Calculated properties

We ran PBE on Li7Er2V3 (P2/m) and found that its volume is 19.8 Å³/atom.
We ran r2SCAN on Ba$_2$PbSn$_3$O$_9$ (P4/mmm, tetragonal) and found that its volume is 14.0 Å³/atom.
We ran PBE on BiTaO$_4$ (bismuth tantalate) (I4$_1$/a, tetragonal) and found that its volume is 13.8 Å³/atom. Experiment gives BiTaO4 (Pnna) a volume of 13.72 Å³/atom (diffraction).
We ran r2SCAN on body-centered cubic tin and found that its volume is 27.0 Å³/atom. Experimentally, Sn (I41/amd) has a volume of 27.05 Å³/atom (diffraction).
When PdNiGe2 (P21/m) (+1% biaxial strain in the (001) plane) is calculated with PET-OMAD-S (machine-learned potential), the volume is 14.6 Å³/atom.
We ran PET-OMat-S (machine-learned potential) on AgCuCl$_2$ (R$\bar{3}$m, rhombohedral) (under an applied pressure of 4 GPa) and found that its volume is 17.8 Å³/atom.
When SnCd$_2$Se$_3$ (I4/mmm, tetragonal) ((100) biaxial strain, ε = +2.4%) is calculated with PBE, the volume is 25.7 Å³/atom.
When Sr3Ru2O5Br2 (I4/mmm) is calculated with PBEsol, the volume is 16.8 Å³/atom.
We ran EAM (force field) on tetragonal zirconium trialuminide and found that its volume is 18.5 Å³/atom. Experiment gives it a volume of 17.34 Å³/atom (diffraction).
When rock-salt RbI (Fm-3m) is calculated with PBE+D3(BJ), the volume is 49.0 Å³/atom. In experiments on RbI (Fm-3m), the volume is 49.21 Å³/atom (diffraction).
We ran PBEsol on KMoS$_2$ (P$\bar{1}$, triclinic) (under uniaxial strain of -2% in the [100] direction) and found that its volume is 18.8 Å³/atom.
When Y$_2$Sc$_2$InN$_5$ (I4mm, tetragonal) ((001) biaxial strain, ε = +2%) is calculated with PBE, the volume is 13.7 Å³/atom.
When SiO$_2$ (silicon dioxide) (P6$_2$22, hexagonal) ((10$\bar{1}$0) biaxial strain, ε = +2%) is calculated with r2SCAN, the volume is 13.9 Å³/atom. As measured, unstrained SiO2 (P6222) has a volume of 13.23 Å³/atom (diffraction).
We ran PBE on Y$_8$Fe$_5$B$_{12}$ (Imm2, orthorhombic) and found that its volume is 13.8 Å³/atom.
We ran GFN1-xTB (tight binding) on Ga5AlPAs5 (Pm) and found that its volume is 23.4 Å³/atom.
We ran PBEsol on SnGe$_3$ (P6$_3$mc, hexagonal) and found that its volume is 25.7 Å³/atom.
We ran r2SCAN on NaBiHf2O6 (P4mm) and found that its volume is 13.9 Å³/atom.
When CuAlTe$_2$ (copper aluminum telluride) (R$\bar{3}$m, rhombohedral) is calculated with PET-OMAD-S (machine-learned potential), the volume is 21.7 Å³/atom.
When WMo$_2$N$_3$ (P$\bar{3}$m1, trigonal) (under uniaxial strain of -3% in the [1$\bar{1}$00] direction) is calculated with PBEsol, the volume is 9.7 Å³/atom.
When WNi (P4/mmm, tetragonal) ((001) biaxial strain, ε = -1.6%) is calculated with r2SCAN, the volume is 13.0 Å³/atom.
We ran PET-OMAD-S (machine-learned potential) on low kalsilite (KAlSiO$_4$) and found that its volume is 14.5 Å³/atom. In the lab, KAlSiO4 (P63) shows a volume of 14.35 Å³/atom (diffraction).
We ran PBE+U on Mn$_2$Bi$_3$O$_7$ (Cmc2$_1$, orthorhombic) and found that its volume is 14.5 Å³/atom.
When ScGa$_2$BP$_4$ (Pm, monoclinic) (under an applied pressure of 8 GPa) is calculated with PET-OMat-S (machine-learned potential), the volume is 17.8 Å³/atom.
We ran SevenNet-l3i5 (machine-learned potential) on InGaN2 (P3m1) (at 6 GPa) and found that its volume is 13.3 Å³/atom.